DFT results

Rb₅AuI₄ [I4/mmm, no. 139], (001)-plane biaxial strain: +1% by AM05 => computed band gap 3.1 eV
ScIn3AlN5 [R3m], +3% uniaxial strain along [1-100], other dimensions held by DD-RSH-CAM => computed band gap 1.5 eV
ZnGaAsS [R3m, no. 160], (0001)-plane biaxial strain: +0.75% by mTASK => computed band gap 2.4 eV
Ti2HfN3 [Immm] by rev-vdW-DF2 => computed band gap 0.0 eV
Ba₁₀CaLa [I4/mmm, no. 139] by mBEEF => computed band gap 0.0 eV
Li₂MnSnSe₄ [I4̄, no. 82], (001)-plane biaxial strain: -3% by RS-DDH => computed band gap 2.6 eV; vs experiment: unstrained Li2MnSnSe4 (orthorhombic): band gap = 2.03 eV
ZnAlAsSe [R3m], -1.5% biaxial strain in the (0001) plane, other dimensions held by hybrid DFT (HSE06) => computed band gap 2.5 eV
RbGaGe [P6₃/mmc, no. 194] by DFT (r2SCAN) => computed band gap 0.3 eV
NiCuTe [F4̄3m, no. 216], at 10 gigapascals by DFT (PBEsol) => computed band gap 0.0 eV
MnNi₅ [Cmmm, no. 65], strained +3.38% in shear between [100] and [010] by r2SCAN+rVV10 => computed band gap 0.0 eV
InAl2P3 [P3m1], at 2 GPa by hybrid DFT (HSE06) => computed band gap 1.9 eV
Ru₂PdPtO₈ [Immm, no. 71] by optB86b-vdW => computed band gap 0.0 eV
ZnHg3Se4 [Cm] by AM05+U => computed band gap 0.0 eV
PtGeSi [P4/nmm, no. 129] by hybrid DFT (HSE06) => computed band gap 0.0 eV
Pb2MgSnSe4 [P2/m], +0.75% uniaxial strain along [010] by hybrid DFT (HSE06) => computed band gap 0.2 eV
Ag₂ZnO₄ [I4₁/a, no. 88], lattice fixed to that of Ag₂CdO₄ by r2SCAN+D3(BJ)-ATM => computed band gap 1.2 eV
Sr₂Ta₂O₇ (strontium pyrotantalate) [Cmcm, no. 63], at 10 gigapascals by r2SCAN+SOC => computed band gap 3.4 eV; vs experiment: Sr2Ta2O7 (Cmcm) at ambient pressure: band gap = 4.5 eV
gamma-Sr₂GeSe₄, (001)-plane biaxial strain: -0.75% by hybrid DFT (HSE06) => computed band gap 2.7 eV; vs experiment: unstrained Sr2GeSe4 (Ama2): band gap = 2.0 eV (optical)
Hf₂Zr₂O [P3̄m1, no. 164] by r2SCAN+D3(BJ) => computed band gap 0.0 eV
Rb₂KInBr₄ [P2/m, no. 10], ε = +2% along [001], all other strain components zero by sX-LDA => computed band gap 3.5 eV
TiCo₂Pt [P4/mmm, no. 123] by PBEsol+SOC => computed band gap 0.0 eV
Ag₂Cu₂InSn [I4mm, no. 107] by hybrid DFT (HSE06) => computed band gap 0.0 eV
GaAl₄N₅ [Imm2, no. 44] by hybrid DFT (HSE06) => computed band gap 4.4 eV
NaAg4Br5 [I4/mmm], +1.6% biaxial strain in the (001) plane by DD-RSH-CAM => computed band gap 3.4 eV
In₆BiPt₃ [Cm, no. 8] by hybrid DFT (HSE06) => computed band gap 0.0 eV
Mg₂TiPb [C2/m, no. 12] by HISS => computed band gap 0.0 eV
MgCd₂Zn₂S₅ [Imm2, no. 44], (001)-plane biaxial strain: -1% by HSEsol => computed band gap 2.7 eV
In₄P₂AsSb [P3m1, no. 156] by CAM-B3LYP => computed band gap 2.5 eV
Ta5Pd2 [I4/mmm], +1.6% biaxial strain in the (001) plane by hybrid DFT (HSE06) => computed band gap 0.0 eV
Ga₄NP₂As [I4̄2m, no. 121], strained +1.8% in shear between [110] and [001] by hybrid DFT (HSE06) => computed band gap 1.5 eV
MgZn₂P₂ [P3̄m1, no. 164] by DD-RSH-CAM+SOC => computed band gap 1.3 eV
NbVF₆ [I4/mmm, no. 139], (001)-plane biaxial strain: +1.5% by hybrid DFT (HSE06) (remark: doubtful) => computed band gap 2.2 eV